When AlB2-type ScB2 [P6/mmm] (uniaxial [1-100] strain of -1%) is calculated with r²SCAN, the volume is 10.0 Å³/atom. In experiments on unstrained ScB2 (P6/mmm), the volume is 10.08 Å³/atom (diffraction).
We ran SevenNet-l3i5+D3(BJ) (machine-learned potential) on alpha-Ga2O3 [R-3c] (at 3 GPa) and found that its volume is 9.8 Å³/atom. As measured, Ga2O3 (C2/m) at ambient pressure has a volume of 10.44 Å³/atom (273 K, diffraction).
When Ta3Al [Pm-3n] is calculated with PBEsol, the volume is 17.1 Å³/atom.
When BiInSb2Te6 [R3m] is calculated with LDA, the volume is 31.3 Å³/atom.
We ran PBEsol on HfZrTiN3 [Imm2] and found that its volume is 10.9 Å³/atom.
We ran r²SCAN on TiPt2PdSi4 [Pm] ((001)-plane biaxial strain: -4.5%) and found that its volume is 14.5 Å³/atom.
When Ge2InGaTe5 [P3m1] (under 3 GPa) is calculated with LDA, the volume is 25.3 Å³/atom.
When FeCo7 [P-6m2] ((0001)-plane biaxial strain: -0.8%) is calculated with MEAM (force field), the volume is 11.1 Å³/atom.
We ran SevenNet-0 (machine-learned potential) on Cd4SnSiO8 [P2/m] and found that its volume is 12.3 Å³/atom.
When wurtzite InN [P63mc] (+3% biaxial strain in the (0001) plane) is calculated with GFN1-xTB (tight binding), the volume is 18.0 Å³/atom. Measurements on unstrained InN (P63mc) find a volume of 15.39 Å³/atom (diffraction).
When Na3N [P63/mmc] is calculated with PET-OMAD-S (machine-learned potential), the volume is 16.1 Å³/atom. Measurements on Na3N (Pm-3m) find a volume of 26.37 Å³/atom (293 K, diffraction).
We ran SevenNet-0 (machine-learned potential) on quartz (SiO2) [P3121] and found that its volume is 13.4 Å³/atom. Experiment gives it a volume of 12.56 Å³/atom (diffraction).